DFT results

Q: What does PBEsol give for a neutral vacancy on the germanium sublattice (V$_{Ge}$) in PbGe (space group F$\bar{4}$3m, No. 216) (32 atoms per supercell)?
A: The avg. 1NN radial relaxation around the defect (+ outward, − inward) is -0.483 Å and the largest displacement of a host atom is 0.483 Å.

Task: estimate the PBE result for a 2D slab of MnS$_2$ (space group P$\bar{1}$, No. 2) (layer count 1) (remark: doubtful: it includes the strain energy of another functional's geometry).
Answer: formation energy per atom -0.59 eV atom⁻¹

Q: What does PBE give for a 2D slab of Ge$_2$AsP?
A: The lattice parameter a is 3.734 Å, the b-axis length is 21.83 Å, the ⟨d$_{NN}$⟩ is 2.401 Å, the vertical height h between the lowest and highest atoms is 5.040 Å and the mean separation ⟨d⟩ between germanium and its 4 closest neighbors is 2.447 Å.

Task: estimate the PBEsol+D3 result for Al5GaN6 (space group P31m) (remark: doubtful: it includes the strain energy of another functional's geometry).
Answer: formation energy per atom -1.35 eV atom⁻¹

Task: estimate the PBE+D3(BJ) result for arsenic incorporated on the selenium sublattice (As$_{Se}$) in Ga$_2$SeS (space group P$\bar{6}$m2, No. 187) (sublattice concentration 1/8) (remark: doubtful: the moment doesn't fit the electron count, so bands are partly filled on this k-mesh).
Answer: net spin magnetization integrated over the cell 0.555 μ_B and largest on-site spin moment 0.047 μ_B

Q: What does r2SCAN give for NbTiS4 (space group Pmn21)?
A: The formation energy per atom is -1.24 eV atom⁻¹.

Task: estimate the RPBE result for the (100) surface of CuTe2I (space group P21/c) (7.9 Å film) (remark: doubtful: it includes the strain energy of another functional's geometry).
Answer: surface energy σ 0.43 J/m²

Task: estimate the PBE result for a neutral vacancy on the phosphorus sublattice (V$_{P}$) in Al$_3$PAs$_2$ (space group P3m1, No. 156) (24 atoms per supercell).
Answer: avg. 1NN radial relaxation around the defect (+ outward, − inward) -0.148 Å and largest displacement of a host atom 0.495 Å

Task: estimate the PBEsol result for the m-HfO$_2$(010) surface (10.4 Å thick film).
Answer: ionisation energy 3.80 eV

Experimentally, TiO2 (rutile, P42/mnm) has a mean surface energy of 2.2 J/m² (calorimetry).
Q: What does Buckingham (force field) give for the (010) surface of TiO2 (space group Pnma) (7.5 Å film)?
A: The surface energy σ is 0.89 J/m².

Q: What does PBE give for a (100) thin film of LiFeAs (about 8 Å thick, with silver in place of the outermost lithium)?
A: The workfunction is 4.66 eV.

When KO3Cl (P21/m) is measured, the band gap is 8.0 eV (reflection and photoemission yield spectra).
Task: estimate the HSE06@PBE result for KO$_3$Cl phase II.
Answer: calculated widest band gap in the vicinity of the Fermi level 6.666 eV and calculated HOMO-LUMO energy gap ΔE$_{HL}$ 6.666 eV

Q: What does PBE+D3(BJ) give for a neutral vacancy on the selenium sublattice (V$_{Se}$) (site 6 of 7) in TiPt$_3$SSe$_7$ (space group Pm, No. 6) (24 atoms per supercell)?
A: The electronic density of states near the Fermi level (within about 0.4 eV) is 0.320 states/eV per atom.

Task: estimate the PBE+D3(BJ) result for a neutral vacancy on the tellurium sublattice (V$_{Te}$) (6-fold site) in Bi$_2$Te$_3$ (space group R$\bar{3}$m, No. 166) (biaxial ε$_∥$ = -2.25% on (0001), 35 atoms/cell).
Answer: avg. 1NN radial relaxation around the defect (+ outward, − inward) -0.159 Å and largest displacement of a host atom 0.174 Å

Task: estimate the r2SCAN result for Zn substituting for Ga (site 2 of 2) in In2Ga3Sb5 (space group C2) (1 in 9).
Answer: lattice parameter a 14.05 Å, b-axis length 6.287 Å, lattice parameter c 9.945 Å, average of the 4 shortest interatomic distances from the doping site 2.631 Å and ΔV$_{atom}$/V$_{atom}$ -0.402 %

Q: What does MS2 give for Cd6S5Se (space group P1)?
A: The conduction-band effective mass is 0.14 m0.

When In2O3 (R-3c) is measured, the density is 7.311 g/cm³ (hexagonal) and a = 5.487, c = 14.51 Å (α, corundum).
Q: What does PBEsol give for corundum-type In$_2$O$_3$?
A: The crystallographic density D$_x$ is 7.209 g/cm^3, the ⟨d$_{NN}$⟩ is 2.133 Å, the lattice parameter a is 5.518 Å, the lattice parameter c is 14.55 Å and the mean separation ⟨d⟩ between indium and its 6 closest neighbors is 2.197 Å.

Task: estimate the PBEsol result for KInTe$_2$ (space group I4/mcm, No. 140).
Answer: formation energy per atom -0.68 eV atom⁻¹

Task: estimate the LDA result for a sheet of MoSeTe (space group P3m1) (1 layer) (remark: doubtful).
Answer: ionisation energy 5.75 eV

Task: estimate the PET-OMAD-S (machine-learned potential) result for Pt$_3$Se$_4$Te$_2$ (space group C2/m, No. 12) (remark: doubtful: it relaxed to a cell whose proportions differ from the given one's by over 8%).
Answer: cell volume per atom 21.5 Å³/atom

Task: estimate the PBEsol result for a neutral vacancy on the nitrogen sublattice (V$_{N}$) in Ti$_2$CN (space group P4/mmm, No. 123) (biaxial ε$_∥$ = +1% on (001), 32 atoms/cell).
Answer: electronic density of states near the Fermi level (within about 0.4 eV) 0.301 states/eV per atom

Q: What does PBE0 give for InGa$_2$Al$_2$P$_2$As$_3$ (space group Pm, No. 6) (remark: doubtful: it includes the strain energy of another functional's geometry)?
A: The mixing enthalpy with respect to Cm Ga$_3$Al$_2$P$_2$As$_3$ and Cm In$_3$Al$_2$P$_2$As$_3$ is 2.909 meV atom⁻¹.

Task: estimate the PBE result for the Mg$_2$SnS$_3$(010) surface (space group Immm, No. 71) (5.5 Å thick film).
Answer: calculated minimum direct band gap 2.531 eV

Q: What does HSE06@PBE give for the CsRbCl$_2$(110) surface (space group P4/mmm, No. 123) (6.7 Å thick film)?
A: The electron affinity is 0.95 eV.